Computed values

Crystal & Space group & System & Functional & Remark & Result & expt. \\
\hline
VTa$_2$HfO$_8$ & C222 & - & DFT (PBEsol) & - & calculated energy gap 0.0 eV & - \\
CuCo$_4$ & I4/m & in the Ir$_4$Cu lattice & DFT (r2SCAN) & - & average nearest-neighbor distance 2.630 angstrom; average Co-site bond length (12 nearest neighbors) 2.693 angstrom & - \\
GaIn$_5$N$_2$As$_4$ & Cm & -3% (010) biaxial strain & DFT (r2SCAN) & - & length of lattice vector a 20.25 angstrom; b-axis lattice constant 4.092 angstrom; c-axis length 6.803 angstrom; density 6.074 g/cc; average nearest-neighbor distance 2.299 angstrom; minimum first-shell distance around As 2.473 angstrom & - \\
PtSnTi$_2$S$_8$ & P2/m & -0.5% (001) biaxial strain & HSE06+D3(BJ) & - & calculated lowest direct band-gap energy E$_{dir}$ 1.321 eV & - \\
Lu2NbVO8 & C2 & at 4.5 GPa & DFT (PBEsol) & - & volume per atom 11 Å^3/atom & - \\
Na2Zn2SbAs & P-4m2 & - & DFT (r2SCAN) & doubtful: the gap is so narrow that the bands may be inverted & directionally averaged hole effective mass (harmonic mean) 0.068 m0 & - \\
GaB$_3$N$_4$ & Imm2 & under 6 GPa & r2SCAN+D3(BJ) & - & length of lattice vector a 2.627 angstrom; b-axis lattice constant 11.99 angstrom; c-axis length 4.718 angstrom; density 3.534 g/cc; average nearest-neighbor distance 1.493 angstrom; minimum first-shell distance around B 1.343 angstrom & - \\
Pu & Fddd & +3.6% biaxial strain parallel to (010), zero out-of-plane strain & revTPSS & - & calculated energy gap 0.0 eV & unstrained Pu (γ, orthorhombic, Fddd): band gap 0 eV (metallic, no gap) \\
MoTaN$_2$ & Pmm2 & Pmm2-ordered, unlike-pair fraction 17% & DFT (r2SCAN) & - & density of states within about 0.4 eV of the Fermi energy 0.347 states/eV per atom & - \\
Mn$_3$Ta$_5$ & P4/mmm & +2.25% [001] uniaxial strain & DFT (r2SCAN) & - & length of lattice vector a 3.063 angstrom; c-axis length 13.09 angstrom; density 14.46 g/cc; average nearest-neighbor distance 2.656 angstrom; minimum first-shell distance around Ta 2.655 angstrom; distance from Ta to its farthest first-shell neighbor 3.467 angstrom & - \\
Ge$_4$SeTe$_3$ & Pm & -1.6% [100] uniaxial strain & r2SCAN+rVV10 & - & length of lattice vector a 4.246 angstrom; b-axis lattice constant 4.135 angstrom; c-axis length 11.93 angstrom; density 5.977 g/cc; average nearest-neighbor distance 2.736 angstrom; minimum first-shell distance around Te 2.794 angstrom & - \\
ZnMgSSe & Pm & -0.8% (001) biaxial strain & DFT-LDA & - & calculated lowest direct band-gap energy E$_{dir}$ 1.960 eV & - \\
Mg$_4$Hg$_3$S$_3$Te$_4$ & R3m & - & DFT (r2SCAN) & - & ΔH$_f$ -0.8 eV atom⁻¹ & - \\
AlRu$_2$Ti$_3$ & P4/mmm & - & hybrid DFT (HSE06) & - & volume per atom 15 Å^3/atom & - \\
GaPdMg & I4mm & - & PET-OMat-S (machine-learned potential) & - & ΔH$_f$ -0.6 eV atom⁻¹ & - \\
GeSe$_2$ & Pbcn & - & MACE-MPA-0 (machine-learned potential) & - & volume per atom 26 Å^3/atom & - \\
MoZrTi$_2$Te$_8$ & P2/m & - & rVV10 & - & calculated energy gap 0.0 eV & - \\
Pt$_5$Co$_3$ & Cmmm & collinear AFM, moments changing sign from one (100) plane to the next & DFT (PBEsol) & - & density of states within about 0.4 eV of the Fermi energy 1.405 states/eV per atom; max. atomic spin moment m$_s$ 1.919 μB; E − E(FM start) 44.35 meV per Co atom & - \\
In$_2$Ni$_2$Eu & C2/m & - & hybrid DFT (HSE06) & - & ΔH$_f$ -0.3 eV atom⁻¹ & - \\
Pd$_5$Zr$_3$ & P4/mmm & in the Ti$_3$Pd$_5$ lattice & DFT (r2SCAN) & - & density of states within about 0.2 eV of the Fermi energy 0.484 states/eV per atom; G$_{VRH}$ 61.91 GPa; VRH Young's modulus 173.1 GPa; elastic stiffness c11 326.6 GPa; elastic stiffness c12 300.5 GPa; elastic stiffness c13 225.8 GPa & - \\
C$_3$H$_7$AsO$_2$ & P$\bar{1}$ & - & DD-PBE0 & - & calculated energy gap 7.4 eV & - \\
GeSi$_2$O$_6$ & C222 & -1.6% (001) biaxial strain & DFT-LDA & - & calculated lowest direct band-gap energy E$_{dir}$ 4.575 eV & - \\
Co$_3$NaO$_2$F$_6$ & P2$_1$/c & - & PBE+U & - & max. atomic spin moment m$_s$ 3.140 μB & - \\
c-TiS$_2$ & - & - & r2SCAN-L & - & volume per atom 19 Å^3/atom & TiS2 (C2/m): volume 39.12 Å³/atom (diffraction) \\